Rh<sub>3</sub>Ca<sub>3</sub>NaH<sub>12</sub> (#166) by DFT-r2SCAN -> calculated band gap 0.00 eV
Tl<sub>3</sub>SbTe<sub>3</sub> (#1) by evGW0 -> calculated band gap 0.87 eV
Zn<sub>2</sub>LiNaSb<sub>2</sub> (#122) by DFT-r2SCAN -> calculated band gap 0.78 eV
LiSbF<sub>4</sub> (#4) by DFT-PBEsol -> calculated band gap 4.62 eV
Cu<sub>5</sub>Y<sub>2</sub>Sr<sub>2</sub>Si (#160) by DFT-r2SCAN -> calculated band gap 0.00 eV
HgCsIBr<sub>2</sub> (#25) by DFT-HSE06 -> calculated band gap 2.25 eV
CrSeCl (Pmmn) by DFT-HSE06 -> calculated band gap 1.05 eV
InScCs<sub>2</sub>I<sub>6</sub> (#164) by DFT-HSE06 -> calculated band gap 2.47 eV
LiC<sub>5</sub>O<sub>4</sub>N<sub>2</sub>H<sub>3</sub>·H<sub>2</sub>O (#1) by DFT-HSE06 -> calculated band gap 4.12 eV
Zn2SnO4 (Pbam) by DFT-HSE06 -> calculated band gap 3.12 eV
Ag<sub>2</sub>MgSb (#63) by DFT-PBEsol -> calculated band gap 0.00 eV
GaZn<sub>2</sub>CuS<sub>4</sub> (#31) by DD-r²SCANH with spin-orbit coupling -> calculated band gap 3.04 eV
Ni<sub>2</sub>Co<sub>3</sub>Th (#191) by DFT-r2SCAN -> calculated band gap 0.00 eV
AlHgO<sub>2</sub> (#194) by DFT-r2SCAN -> calculated band gap 0.00 eV
ZrTeS<sub>2</sub> (#11) by DFT-HSE06 -> calculated band gap 0.57 eV
Ca2O (R-3m) by DFT-r2SCAN -> calculated band gap 0.00 eV
BeHI (#33) by G0W0 with spin-orbit coupling -> calculated band gap 5.81 eV
Cu2P2SeS (Cc) by DFT-HSE06 -> calculated band gap 1.42 eV
NbNaBr<sub>3</sub>Cl<sub>5</sub> (#1) by DFT-HSE06 -> calculated band gap 2.33 eV
Dy3AgGeS7 (P63) by DFT-HSE06 (remark: 4f levels left out) -> calculated band gap 2.92 eV
intermetallic NaHoGa4 (P-6m2) by DFT-r2SCAN (remark: 4f levels left out) -> calculated band gap 0.00 eV
Hg<sub>4</sub>I (#191) by r²SCAN+rVV10 -> calculated band gap 0.00 eV
AgCsH<sub>2</sub> (#166) by r²SCAN+rVV10 -> calculated band gap 2.99 eV
YBiV2O8 (I-4) by G0W0 with spin-orbit coupling -> calculated band gap 3.85 eV; vs lab value: Bi0.5Y0.5VO4 (alloy, I41/amd): band gap 2.7 eV (diffuse reflectance onset)
ReW<sub>2</sub>Si<sub>2</sub> (#139) by DFT-r2SCAN -> calculated band gap 0.00 eV
Cs<sub>2</sub>TeSe<sub>4</sub> (#63) by DFT-HSE06 -> calculated band gap 1.68 eV
Ga6P5SCl (Pmn21) by r²SCAN+D4 -> calculated band gap 1.95 eV
calcite CaCO<sub>3</sub> by DFT-HSE06 -> calculated band gap 7.12 eV
ThSrAs<sub>2</sub> (#166) by HSE06 with spin-orbit coupling -> calculated band gap 0.63 eV
PbAu<sub>2</sub>Y<sub>2</sub> (#136) by DFT-r2SCAN -> calculated band gap 0.00 eV
Be<sub>2</sub>MgF<sub>6</sub> (#1) by DFT-r2SCAN -> calculated band gap 8.31 eV
W<sub>2</sub>NbPb<sub>2</sub>O<sub>8</sub> (#47) by DFT-r2SCAN -> calculated band gap 0.00 eV